DFT results

formula, space group, expt., method, formation energy [eV/atom]
C2 Cr1 Sc1, P63/mmc, -, LDA, -0.5
Na1 P1 S4 Zn1, I-4, -, r2SCAN+rVV10, -0.7
Ca2 Li1 P3 Zn2, P63/mmc, -, HSE06, -0.9
Cu1 Ge1 Mg1 Pd1, F-43m, -, r2SCAN, -0.3
YPd2Al, Fm-3m, -, r2SCAN, -0.9
Ba1 C2 N2 O2, R-3c, -, r2SCAN+rVV10, -1.4
In1 Pd2 Tl1, Fm-3m, -, r2SCAN, -0.3
BiMgI2, R-3m, -, rev-vdW-DF2, -0.8
Al1 La1 O6 Sn1 Sr1, R3, -, HSE06, -2.8
Lu2In4O9, P-3c1, -, r2SCAN, -2.5
Ir1 K1 Se2, R-3m, -, r2SCAN, -0.8
Ag1 Cs1 Te1, P4/nmm, -, r2SCAN+rVV10, -0.7
Si2 Y3, P4/mbm, -, PBE, -0.7
Ni2 Si2 Zr1, I4/mmm, -, r2SCAN, -0.8
Al2 B6 Mg1, P6/mmm, -, r2SCAN, -0.1
Sb1 Ti1, P6/mmm, "Sb1 Ti1 (P63/mmc): formation enthalpy -127 kJ/mol (give or take 0.025, at 298 K, by direct synthesis calorimetry)", r2SCAN, -0.5